DFT results

Hf4Zr3C2N5 (I4mm, tetragonal), O_C (next to 6 Hf), 10% O-doped by DFT (PBEsol) → density of states N(E) averaged over approximately E_F ± 0.4 eV 0.279 states/eV per atom
CaHfCu4Al2 (P-6m2, hexagonal) by vdW-DF3-opt1 → density of states N(E) averaged over approximately E_F ± 0.4 eV 0.448 states/eV per atom
YWC2 (Pnma), S substituting for C (next to 2 W), 1 in 16 by HSEsol → density of states N(E) averaged over approximately E_F ± 0.4 eV 0.243 states/eV per atom
W2TiSi2C5 (P3m1), neutral W vacancy (site 1 of 2), 40-atom cell by optB88-vdW → density of states N(E) averaged over approximately E_F ± 0.4 eV 0.368 states/eV per atom
Hf5SnSb2 (C2/c, monoclinic), Ge_Sn, site fraction 1/4 by DFT (PBEsol) → density of states N(E) averaged over approximately E_F ± 0.4 eV 0.683 states/eV per atom
SrIr2B2 (Fddd, orthorhombic) by DFT (r2SCAN) → density of states N(E) averaged over approximately E_F ± 0.4 eV 0.174 states/eV per atom
Cr3Si (Pm-3n, cubic), Cd_Cr, site fraction 1/24 by rMS-RPBEl → density of states N(E) averaged over approximately E_F ± 0.4 eV 0.729 states/eV per atom
Sc4Bi4TeSe3 (I4mm) by HSE12s → density of states N(E) averaged over approximately E_F ± 0.4 eV 0.233 states/eV per atom
Fe2CoPt3 (P4/mmm, tetragonal), Ni_Fe (site 2 of 2), 12.5% Ni-doped by DFT (r2SCAN) → density of states N(E) averaged over approximately E_F ± 0.4 eV 0.675 states/eV per atom, spin polarization P close to the Fermi level -56.46 %, net spin magnetic moment per cell 36.09 μ_B, highest spin moment of any atom 3.460 μ_B
Nb2MoRu (P4/mmm, tetragonal), Nb_Ru (q = 0), 32-atom supercell by DFT-LDA → density of states N(E) averaged over approximately E_F ± 0.4 eV 0.575 states/eV per atom
Ta2WS5Se (Cm, monoclinic), Te_S (site 3 of 3), site fraction 1/20 by rVV10 → density of states N(E) averaged over approximately E_F ± 0.4 eV 0.571 states/eV per atom
orthorhombic Cu2GeSe3 (Imm2) by DFT (PBEsol) (remark: doubtful: it relaxed to a cell whose proportions differ from the given one's by over 8%) → density of states N(E) averaged over approximately E_F ± 0.4 eV 0.199 states/eV per atom
Sc2NbZn (P4/mmm, tetragonal), Sc_Zn (q = 0), 32-atom supercell by DFT (PBEsol) → density of states N(E) averaged over approximately E_F ± 0.4 eV 1.038 states/eV per atom
hexagonal MnCoGe (P63/mmc, hexagonal) by r2SCAN+rVV10 → density of states N(E) averaged over approximately E_F ± 0.4 eV 0.470 states/eV per atom, spin polarization P close to the Fermi level -7.94 %, highest spin moment of any atom 3.633 μ_B [experiment: ordered moment = 2.4 μB (hexagonal Ni2In-type, for Mn, NMR)]
fluorite-type PtIn2, Cr_In, site fraction 1/16 by DFT (r2SCAN) (remark: doubtful: a missing or small moment may come from starting with too little spin, or none) → density of states N(E) averaged over approximately E_F ± 0.4 eV 0.526 states/eV per atom
Fe4Co3Ni (Pmmm, orthorhombic), V_Co (q = 0) (14-fold site), 32-atom supercell by N12 → density of states N(E) averaged over approximately E_F ± 0.4 eV 1.073 states/eV per atom, spin polarization P close to the Fermi level -74.00 %, net spin magnetic moment per cell 63.83 μ_B, highest spin moment of any atom 2.723 μ_B
ZrTi4Pt3Si8 (Pm) by hybrid DFT (HSE06) → density of states N(E) averaged over approximately E_F ± 0.4 eV 0.359 states/eV per atom
Sr3Pt4Zn4 (Immm, orthorhombic), V_Zn (q = 0) (3-fold site), 33-atom supercell by hybrid DFT (HSE06) → density of states N(E) averaged over approximately E_F ± 0.4 eV 0.282 states/eV per atom
Nb4AlC3 MAX phase, Si_C (site 1 of 2), 16.7% Si-doped by HISS → density of states N(E) averaged over approximately E_F ± 0.4 eV 0.384 states/eV per atom
Hf3ZrMo2Ge4 (Amm2, orthorhombic) by DFT (r2SCAN) → density of states N(E) averaged over approximately E_F ± 0.4 eV 0.312 states/eV per atom, alloy formation enthalpy from the P4/mbm parent compounds Hf2MoGe2 and Zr2MoGe2 0.351 meV/atom
Hf3Zr4TiN8 (P3m1, trigonal), C_N (site 2 of 8), 4.17% C-doped by OFR2 → density of states N(E) averaged over approximately E_F ± 0.4 eV 0.277 states/eV per atom
Hf2Zr6AsP7 (P4/mmm, tetragonal), distant dopant pair by DFT (r2SCAN) → density of states N(E) averaged over approximately E_F ± 0.4 eV 0.430 states/eV per atom, pair interaction energy E_int (negative values indicate attraction) 0.070 eV
CoAl5 (I4/mcm, tetragonal) by hybrid DFT (HSE06) → density of states N(E) averaged over approximately E_F ± 0.4 eV 0.245 states/eV per atom
Pt5Se8Te2 (P-3m1, trigonal) by WC → density of states N(E) averaged over approximately E_F ± 0.4 eV 0.318 states/eV per atom
Y5IrZn4 (P4/mmm) by DFT (r2SCAN) → density of states N(E) averaged over approximately E_F ± 0.4 eV 0.662 states/eV per atom
Sr5CaSn10 (Amm2, orthorhombic) by DFT-LDA → density of states N(E) averaged over approximately E_F ± 0.4 eV 0.414 states/eV per atom
ScFe2Pt9 (P4/mmm, tetragonal), V_Pt (q = 0) (site 1 of 4), 24-atom supercell by DFT (PBEsol) (remark: not the ground state) → density of states N(E) averaged over approximately E_F ± 0.4 eV 0.945 states/eV per atom, spin polarization P close to the Fermi level -23.13 %, net spin magnetic moment per cell 17.01 μ_B, highest spin moment of any atom 3.301 μ_B
Ti6CoS2 (P31m, trigonal), Co_Ti (q = 0) (11-fold site), 27-atom supercell by SOGGA → density of states N(E) averaged over approximately E_F ± 0.4 eV 0.836 states/eV per atom
MgSc3Pt2 (Pmc21, orthorhombic), V_Pt (q = 0) (next to 4 Mg and 5 Sc), 24-atom supercell by HSE03 → density of states N(E) averaged over approximately E_F ± 0.4 eV 0.740 states/eV per atom
KV2Br3Cl3 (Cm, monoclinic) by DFT (PBEsol) → density of states N(E) averaged over approximately E_F ± 0.4 eV 0.666 states/eV per atom, spin polarization P close to the Fermi level 100 %, highest spin moment of any atom 2.163 μ_B, alloy formation enthalpy from the P-31m parent compounds KV2Cl6 and KV2Br6 0.769 meV/atom
Ta4AlC3 MAX phase, F_C (site 2 of 2), 4.17% F-doped by OFR2 → density of states N(E) averaged over approximately E_F ± 0.4 eV 0.314 states/eV per atom
Sn2Si6C7Ge (Cm, monoclinic) by MS-PBEl → density of states N(E) averaged over approximately E_F ± 0.4 eV 0.065 states/eV per atom